MgAs3P (Pc) by HSE06 → crystal density 4.158 g/cm^3, average nearest-neighbor distance 2.394 Å, unit cell dimension a 5.323 Å, b 5.365 Å, lattice parameter c 7.915 Å, ∠(a, c) of the conventional cell 98.32 deg
TaNb5W (Cm, No. 8) by r²SCAN → crystal density 11.14 g/cm^3, average nearest-neighbor distance 2.812 Å, unit cell dimension a 10.38 Å, b 3.271 Å, lattice parameter c 7.354 Å, ∠(a, c) of the conventional cell 98.20 deg
YLuTa2O8 (I-4, No. 82) by r²SCAN → crystal density 8.587 g/cm^3, average nearest-neighbor distance 1.957 Å, unit cell dimension a 5.175 Å, lattice parameter c 10.89 Å, Lu–neighbour distance averaged over the 8 closest atoms 2.326 Å, Y–neighbour distance averaged over the 8 closest atoms 2.348 Å
tolovkite (IrSbS) by HSE06 → crystal density 10.46 g/cm^3, average nearest-neighbor distance 2.463 Å, unit cell dimension a 6.035 Å, S–neighbour distance averaged over the 4 closest atoms 2.460 Å; vs experiment: density 10.5 g/cm³ (tolovkite, calculated from X-ray cell), a = 6.027 Å (X-ray diffraction)
BaSr3Po4 (Pm-3m, No. 221) by HSE06 → crystal density 6.160 g/cm^3, average nearest-neighbor distance 3.466 Å, unit cell dimension a 6.933 Å, Ba–neighbour distance averaged over the 6 closest atoms 3.466 Å, Sr–neighbour distance averaged over the 6 closest atoms 3.466 Å
Cu4Al2InGaO8 (C2/m) by HSE06 → crystal density 5.781 g/cm^3, average nearest-neighbor distance 1.885 Å, unit cell dimension a 10.46 Å, b 6.000 Å, lattice parameter c 6.661 Å, ∠(a, c) of the conventional cell 121.5 deg
V5InBC (Imm2, No. 44) by r²SCAN → crystal density 6.565 g/cm^3, average nearest-neighbor distance 2.202 Å, unit cell dimension a 3.177 Å, b 5.574 Å, lattice parameter c 11.21 Å, C–neighbour distance averaged over the 7 closest atoms 2.130 Å
Cu3AgP4Se4 (Pm, No. 6) by r²SCAN → crystal density 5.069 g/cm^3, average nearest-neighbor distance 2.247 Å, unit cell dimension a 5.556 Å, b 3.707 Å, lattice parameter c 11.74 Å, ∠(a, c) of the conventional cell 90.80 deg
Ru2Ni3AlSi4 (Cmmm, No. 65) by r²SCAN → crystal density 7.364 g/cm^3, average nearest-neighbor distance 2.417 Å, unit cell dimension a 4.025 Å, b 20.06 Å, lattice parameter c 2.890 Å, Al–neighbour distance averaged over the 14 closest atoms 2.628 Å
HfTi3Pt18In2 (I4mm) by r²SCAN → crystal density 17.98 g/cm^3, average nearest-neighbor distance 2.744 Å, unit cell dimension a 5.612 Å, lattice parameter c 23.82 Å, Ti–neighbour distance averaged over the 12 closest atoms 2.775 Å, Hf–neighbour distance averaged over the 12 closest atoms 2.800 Å
W2Te3Se3 (P-1, No. 2) by r2SCAN+rVV10 → crystal density 8.706 g/cm^3, average nearest-neighbor distance 2.660 Å, unit cell dimension a 6.853 Å, b 6.975 Å, lattice parameter c 8.811 Å, Te–neighbour distance averaged over the 2 closest atoms 2.789 Å
Sc2Mo2BC2 (P1, No. 1) by r²SCAN → crystal density 5.588 g/cm^3, average nearest-neighbor distance 2.143 Å, unit cell dimension a 5.755 Å, b 6.394 Å, lattice parameter c 6.405 Å, C–neighbour distance averaged over the 2 closest atoms 2.062 Å
NiC2N2Se2 (C2/m, No. 12) by r2SCAN+rVV10 → crystal density 3.703 g/cm^3, average nearest-neighbor distance 1.457 Å, unit cell dimension a 10.64 Å, b 3.761 Å, lattice parameter c 6.138 Å, ∠(a, c) of the conventional cell 101.3 deg
PbSiGe6 (I-4, No. 82) by r²SCAN → crystal density 5.727 g/cm^3, average nearest-neighbor distance 2.473 Å, unit cell dimension a 5.795 Å, lattice parameter c 11.59 Å, Si–neighbour distance averaged over the 4 closest atoms 2.433 Å, Pb–neighbour distance averaged over the 4 closest atoms 2.673 Å
AlBiV2O8 (P-1, No. 2) by r²SCAN → crystal density 5.660 g/cm^3, average nearest-neighbor distance 1.798 Å, unit cell dimension a 4.762 Å, b 5.943 Å, lattice parameter c 9.930 Å, Al–neighbour distance averaged over the 5 closest atoms 1.866 Å
Sc3Au2AlZn3 (Cm, No. 8) by r²SCAN → crystal density 7.824 g/cm^3, average nearest-neighbor distance 2.658 Å, unit cell dimension a 9.909 Å, b 4.389 Å, lattice parameter c 8.314 Å, ∠(a, c) of the conventional cell 118.0 deg
Sc4Cu4Al4In3Sn (Immm, No. 71) by r²SCAN → crystal density 5.864 g/cm^3, average nearest-neighbor distance 2.902 Å, unit cell dimension a 8.242 Å, b 8.274 Å, lattice parameter c 8.348 Å, Sn–neighbour distance averaged over the 12 closest atoms 2.941 Å
Cs4TeSe5 (Cm) by r²SCAN → crystal density 4.393 g/cm^3, average nearest-neighbor distance 2.937 Å, unit cell dimension a 11.67 Å, b 8.117 Å, lattice parameter c 8.414 Å, ∠(a, c) of the conventional cell 90.66 deg
Mg3ZnHf4N8 (C2, No. 5) by HSE06 → crystal density 7.237 g/cm^3, average nearest-neighbor distance 2.060 Å, unit cell dimension a 6.774 Å, b 9.642 Å, lattice parameter c 6.776 Å, ∠(a, c) of the conventional cell 90.03 deg
SbAs3P12 (R3m, No. 160) by rev-vdW-DF2 → crystal density 3.644 g/cm^3, average nearest-neighbor distance 2.365 Å, unit cell dimension a 6.997 Å, lattice parameter c 23.16 Å, As–neighbour distance averaged over the 3 closest atoms 2.388 Å, Sb–neighbour distance averaged over the 3 closest atoms 2.547 Å
MgZnAgF5 (Cmc21) by HSE06 → crystal density 4.659 g/cm^3, average nearest-neighbor distance 2.053 Å, unit cell dimension a 3.918 Å, b 10.48 Å, lattice parameter c 10.16 Å, Mg–neighbour distance averaged over the 6 closest atoms 2.008 Å
Ge6Sn3SiC6 (Pm, No. 6) by r²SCAN → crystal density 5.925 g/cm^3, average nearest-neighbor distance 2.072 Å, unit cell dimension a 6.060 Å, b 7.119 Å, lattice parameter c 6.135 Å, ∠(a, c) of the conventional cell 109.1 deg
Cd2HgMg2S4Se (Imm2, No. 44) by r²SCAN → crystal density 5.620 g/cm^3, average nearest-neighbor distance 2.658 Å, unit cell dimension a 3.845 Å, b 5.398 Å, lattice parameter c 19.40 Å, Cd–neighbour distance averaged over the 6 closest atoms 2.726 Å
CoCuCrS4 (P222, No. 16) by rVV10 → crystal density 3.569 g/cm^3, average nearest-neighbor distance 2.189 Å, unit cell dimension a 5.115 Å, b 5.230 Å, lattice parameter c 5.265 Å, Cu–neighbour distance averaged over the 4 closest atoms 2.304 Å
Ni2Pd3AuZn6 (I4mm, No. 107) by r²SCAN → crystal density 10.57 g/cm^3, average nearest-neighbor distance 2.570 Å, unit cell dimension a 3.981 Å, lattice parameter c 20.33 Å, Au–neighbour distance averaged over the 13 closest atoms 2.799 Å, Pd–neighbour distance averaged over the 13 closest atoms 2.759 Å
LuAu4 (I4/m, No. 87) by r²SCAN → crystal density 17.25 g/cm^3, average nearest-neighbor distance 2.955 Å, unit cell dimension a 6.691 Å, lattice parameter c 4.139 Å, Au–neighbour distance averaged over the 12 closest atoms 2.971 Å
SrPb3Ba2B2N6 (I4mm, No. 107) by r²SCAN → crystal density 6.773 g/cm^3, average nearest-neighbor distance 1.936 Å, unit cell dimension a 5.741 Å, lattice parameter c 16.21 Å, average distance from Sr to the nearest atom 2.523 Å, average distance from Pb to the nearest atom 2.260 Å
tetragonal strontium zirconate (I4/mcm, No. 140) by HSE06 → crystal density 5.432 g/cm^3, average nearest-neighbor distance 2.193 Å, unit cell dimension a 5.769 Å, lattice parameter c 8.334 Å, Zr–neighbour distance averaged over the 6 closest atoms 2.088 Å; vs experiment: density 5.3 g/cm³ (tetragonal perovskite, 1173 K, theoretical density), a = 5.85, c = 8.295 Å (tetragonal, high-temperature form, above 900 C)
CoRu3Ni4Si4 (Pm) by r²SCAN → crystal density 8.476 g/cm^3, average nearest-neighbor distance 2.304 Å, unit cell dimension a 5.434 Å, b 3.685 Å, lattice parameter c 6.939 Å, ∠(a, c) of the conventional cell 90.27 deg
Cs2Cu2Cd2Se3S (Cm, No. 8) by r²SCAN → crystal density 5.011 g/cm^3, average nearest-neighbor distance 2.573 Å, unit cell dimension a 14.61 Å, b 6.663 Å, lattice parameter c 6.036 Å, ∠(a, c) of the conventional cell 90.09 deg
Li4Tl2Al2SeS7 (P1, No. 1) by PBEsol → crystal density 3.759 g/cm^3, average nearest-neighbor distance 2.346 Å, unit cell dimension a 6.744 Å, b 6.757 Å, lattice parameter c 8.045 Å, Se–neighbour distance averaged over the 4 closest atoms 2.516 Å
Cd4FeOTe2Se2 (C2, No. 5) by r²SCAN → crystal density 5.792 g/cm^3, average nearest-neighbor distance 2.368 Å, unit cell dimension a 13.29 Å, b 6.030 Å, lattice parameter c 9.418 Å, ∠(a, c) of the conventional cell 134.8 deg